{"formula": "TaBiPbSrO₆", "sg": "Amm2", "case": "Amm2-ordered, unlike-pair fraction 0%", "xc": "SevenNet-0 (machine-learned potential)", "volume [A^3/atom]": 17.4}
{"formula": "CaAl2Si2", "sg": "P-3m1", "case": "+3% biaxial strain in the (0001) plane", "xc": "PBEsol", "remark": "without LO-TO splitting", "top zone-centre optical mode [cm⁻¹]": 356}
{"formula": "Ga₂Sc₂SiO₈", "sg": "C2/m", "xc": "PBEsol", "theoretical band gap [eV]": 2.96}
{"formula": "Ni₂PdPt", "sg": "Cm", "case": "nonmagnetic calculation", "xc": "LDA", "near-Fermi-level density of states (DOS, window half-width ≈ 0.2 eV) [states/eV per atom]": 2.393, "average band velocity magnitude at E_F [10⁵ m/s]": 1.893}
{"formula": "B2 ZnAu", "sg": "Pm3̄m", "case": "P = 10 GPa", "xc": "PBE", "near-Fermi-level density of states (DOS, window half-width ≈ 0.2 eV) [states/eV per atom]": 0.224, "average band velocity magnitude at E_F [10⁵ m/s]": 15.40}
{"formula": "PtTi", "sg": "P213", "xc": "r2SCAN", "theoretical band gap [eV]": 0.00}
{"formula": "Sn2ZrTiO6", "sg": "Amm2", "case": "-1.5% biaxial strain in the (001) plane", "xc": "PBE", "theoretical band gap [eV]": 2.06}
{"formula": "24R-SiC", "sg": "R3m", "case": "-0.75% uniaxial strain along [11-20]", "experiment": "unstrained SiC (24-layer polytype, R3m): volume 10.37 Å³/atom (diffraction)", "xc": "PET-OMat-S (machine-learned potential)", "volume [A^3/atom]": 10.4}
{"formula": "PbZnSeTe", "sg": "R3m", "xc": "LDA", "remark": "doubtful: it includes the strain energy of another functional's geometry", "formation energy per atom [eV per atom]": -0.31}
{"formula": "Ga₂InAs₃", "sg": "I4̄m2", "case": "(001)-plane biaxial strain: -1.6%", "xc": "RPBE", "remark": "without LO-TO splitting", "top zone-centre optical mode [cm⁻¹]": 248}
{"formula": "Hg₃Mg₃S₄Se₂", "sg": "Cm", "xc": "WC", "formation energy per atom [eV per atom]": -0.94}
{"formula": "NaCsCl₂", "sg": "R3̄m", "case": "(0001)-plane biaxial strain: +1.5%", "xc": "PBE", "theoretical band gap [eV]": 4.55}
{"formula": "MgO", "sg": "Pm3̄n", "experiment": "MgO (Fm-3m): band gap 7.7 eV (direct, optical)", "xc": "PBE", "theoretical smallest valence-to-conduction band gap at the same k-point [eV]": 2.903}
{"formula": "Hf₂SiN₄", "sg": "I4̄2d", "case": "(001)-plane biaxial strain: +2.4%", "xc": "PBE0@PBE", "theoretical smallest valence-to-conduction band gap at the same k-point [eV]": 3.623}
{"formula": "AuBr", "sg": "P4₂/ncm", "case": "ε_biax = +2.4% in the (001) plane, all other strains zero", "xc": "r2SCAN+D3(BJ)", "harmonic mean of the directional hole effective masses [m_e]": 0.693, "strain energy per atom [meV/atom]": 3.865, "mean in-plane normal stress in the tension-positive convention [GPa]": 0.902}
{"formula": "MgCuHBr₂", "sg": "P2/m", "xc": "PBEsol", "harmonic mean of the directional hole effective masses [m_e]": 1.124}
{"formula": "Sc₂YInN₄", "sg": "Pmm2", "xc": "PBE", "effective mass of electrons [m_e]": 0.35}
{"formula": "TiZrN₂", "sg": "P4/mmm", "xc": "PBEsol", "near-Fermi-level density of states (DOS, window half-width ≈ 0.2 eV) [states/eV per atom]": 0.412, "average band velocity magnitude at E_F [10⁵ m/s]": 7.320}
{"formula": "Ba₃GeTe₄", "sg": "Pm3̄m", "xc": "PBEsol", "K_0 [GPa]": 34}
{"formula": "beta-PbO", "sg": "Pbcm", "experiment": "volume 19.30 Å³/atom (diffraction)", "xc": "PBE+D3(BJ)", "volume [A^3/atom]": 19.4}
{"formula": "CsNaGeF₆", "sg": "F4̄3m", "case": "lattice fixed to that of NaTlGeF₆", "xc": "HSE06@PBE", "theoretical band gap [eV]": 8.27}
{"formula": "Si₅C₃", "sg": "P4̄3m", "case": "(001)-plane biaxial strain: -3%", "xc": "Tersoff (force field)", "volume [A^3/atom]": 12.1}
{"formula": "Sc₂GeTiO₇", "sg": "Cm", "xc": "PBE", "lowest optical phonon frequency at Γ (imaginary shown as negative) [cm⁻¹]": 121.2}
{"formula": "AlGaSc₂O₆", "sg": "Cm", "xc": "MACE-MPA-0 (machine-learned potential)", "formation energy per atom [eV per atom]": -3.05}
{"formula": "FeNi", "sg": "R3̄m", "case": "(0001)-plane biaxial strain: +1.5%", "experiment": "unstrained FeNi (alloy, Fm-3m): ordered moment 2.6 μB (for Fe, neutron diffuse scattering)", "xc": "RPBE", "near-Fermi-level density of states (DOS, window half-width ≈ 0.2 eV) [states/eV per atom]": 0.887, "average band velocity magnitude at E_F [10⁵ m/s]": 3.476, "spin polarisation of the electronic states near the Fermi level [%]": -60.01, "maximum spin magnetic moment on a single atom [μB]": 2.513}
{"formula": "Nb₃Se₂S₄", "case": "2D form", "xc": "PBEsol", "work function [eV]": 5.91}
{"formula": "GaNi₃", "sg": "Pm3̄m", "experiment": "GaNi3 (Pm-3m): saturation moment per atom 0.029 μB (doped with 0.1 at.% Fe; printed per Fe atom, magnetization)", "xc": "LDA", "net spin moment [Bohr magnetons per atom]": 0.12}
{"formula": "PdTiSi₄", "sg": "R3̄m", "xc": "PET-OMat-S (machine-learned potential)", "formation energy per atom [eV per atom]": -0.30}
{"formula": "AlScLa₂O₆", "sg": "P4/mmm", "case": "P = 7.5 GPa", "xc": "PET-MAD-S 1.6 (machine-learned potential)", "volume [A^3/atom]": 11.5}
{"formula": "Hf₂CN", "sg": "R3̄m", "case": "(0001)-plane biaxial strain: -1%", "xc": "PBEsol", "volume [A^3/atom]": 11.6}
{"formula": "LaMg₇", "sg": "P4/mmm", "xc": "PBEsol", "volume [A^3/atom]": 24.6}
{"formula": "Ag2Se", "sg": "Fm-3m", "experiment": "Ag2Se (P212121): formation enthalpy -38 kJ/mol (298 K)", "xc": "PBE", "remark": "doubtful: it includes the strain energy of another functional's geometry", "formation energy per atom [eV per atom]": 0.01}